Computed values

compound; symmetry; case; method; volume per atom [Å3/atom]; observed
Re2WMoO12; P4mm; -; DFT (PBEsol); 13; -
4H-carborundum; P63mc; -2.4% biaxial strain in the (0001) plane; DFT (PBEsol); 10; unstrained SiC (R3m): volume 10.33 Å³/atom (diffraction)